Calculated properties

tetragonal Ni5Pd (space group No. 123)
functional: PET-OMat-S (machine-learned potential)
lowest q = 0 optical phonon frequency ν_opt (minus sign if imaginary): 96.46 cm^-1

orthorhombic Ag3PSe4 (space group No. 31), +1.6% (100) biaxial strain, out-of-plane dimension fixed
functional: GGA-PBEsol
remark: doubtful: the gap is so narrow that the bands may be inverted
effective mass of electrons: 0.12 m_e

NaNCO (space group Cmcm)
functional: evGW0@r²SCAN
calculated minimum direct band gap: 8.823 eV

tetragonal AlGa2 (space group No. 139)
functional: BEEF-vdW
density of electronic states g(E) within roughly 0.2 eV on either side of the Fermi level: 0.394 states/eV per atom
average vF: 11.91 10⁵ m/s

monoclinic MoSeTe (space group No. 12)
functional: r²SCAN+rVV10
average volume per atom: 23 Å³ per atom

rhombohedral Ga4B3N7 (space group No. 146)
functional: r²SCAN
hole conductivity effective mass (directional harmonic mean): 0.556 m_e

rhombohedral copper(II) selenide (space group No. 160)
functional: PBEsol+DMFT
maximum dynamically screened moment of a d shell in the paramagnetic state: 0.010 Bohr magnetons
max. d-shell μ_inst: 0.356 Bohr magnetons
quasiparticle mass renormalisation: 1.003

TiMo4 (space group I4/m)
functional: r²SCAN
unit-cell edge length a: 7.048 Å
cell length c: 3.142 Å
density: 9.183 g cm⁻³
⟨dNN⟩: 2.719 Å

tetragonal LaAlO (space group No. 129), under biaxial strain of +1% in the (001) plane
functional: OFR2
density of electronic states g(E) within roughly 0.2 eV on either side of the Fermi level: 0.535 states/eV per atom
strain energy per atom: 0.895 meV per atom
average in-plane normal stress (+ tensile, − compressive): 1.110 GPa

MgNa2SnTe4 (space group I-4)
functional: PET-OMat-S (machine-learned potential)
remark: doubtful: it relaxed to a cell whose proportions differ from the given one's by over 8%
lowest q = 0 optical phonon frequency ν_opt (minus sign if imaginary): 31.13 cm^-1

rhombohedral KBa2O6I (space group No. 148), ε_[11-20] = -0.8%, uniaxial
functional: HSE12s
remark: doubtful: the cells may differ in a second way, such as a distortion that only some of them made, so their differences needn't come from the stated change
calculated minimum direct band gap: 5.536 eV

cubic W6NiGa (space group No. 200), under biaxial strain of +2.4% in the (110) plane
functional: PET-MAD-S 1.6 (machine-learned potential)
strain energy per atom: 20.93 meV per atom
average in-plane normal stress (+ tensile, − compressive): 9.181 GPa

orthorhombic Ru4Pt (space group No. 71)
functional: PET-OMat-S (machine-learned potential)
enthalpy of formation: 0.1 eV per atom

trigonal Sn4Cd2S3Te3 (space group No. 156), at the lattice parameters of Sn4Ge2S3Te3
functional: LDA
calculated energy band gap: 0.0 eV

C6H6N4O2 (space group P-1)
functional: rVV10
average volume per atom: 9 Å³ per atom
experiment: volume = 9.31 Å³/atom (153 K, diffraction)

Li3MgPt4Zn4 (space group Cm)
functional: PET-OMat-S (machine-learned potential)
lowest q = 0 optical phonon frequency ν_opt (minus sign if imaginary): 61.89 cm^-1

Mn2Co3Sn (space group Cmmm)
functional: PBEsol+DMFT
maximum dynamically screened moment of a d shell in the paramagnetic state: 3.398 Bohr magnetons
max. d-shell μ_inst: 3.583 Bohr magnetons

trigonal AgHf2N3 (space group No. 164)
functional: DD-PBE0
calculated minimum direct band gap: 2.737 eV

monoclinic La2Sc4As2S (space group No. 8), under biaxial strain of -1.6% in the (001) plane
functional: r²SCAN
longest Sc bond length in the first coordination shell: 3.070 Å
perpendicular strain ε⊥ along the (001) normal: 1.445 %

orthorhombic Fr3CsBrCl3 (space group No. 38)
functional: r²SCAN
median energy of optical transitions: 10.97 eV

trigonal Zr3S3Se2Te (space group No. 156)
functional: sX-LDA
calculated energy band gap: 0.0 eV

rhombohedral Hg2Zn3S5 (space group No. 160), -3% [1-100] uniaxial strain, lateral dimensions fixed
functional: r²SCAN
calculated energy band gap: 0.9 eV

tetragonal TaRu4Al3 (space group No. 123)
functional: GGA-PBEsol
lowest q = 0 optical phonon frequency ν_opt (minus sign if imaginary): 132.4 cm^-1

hcp lithium
functional: HSE03
density of electronic states g(E) within roughly 0.2 eV on either side of the Fermi level: 0.437 states/eV per atom
average vF: 8.948 10⁵ m/s
energy relative to the body-centred cubic (bcc) structure: -4.75 meV per atom